GGA-PBE predicts that the (0001) surface of hexagonal lutetium (Lu) (#194) (16.4 Å thick film) has an E_vac − EF of 3.4 eV. In experiments on Lu (P63/mmc), the work function is 3.3 eV (experimental value quoted from Michaelson's 1977 compilation).
GGA-PBEsol predicts that the (001) surface of beta-SbO2 (C2/c) (9.1 Å film) has an E_vac − EF of 6.3 eV.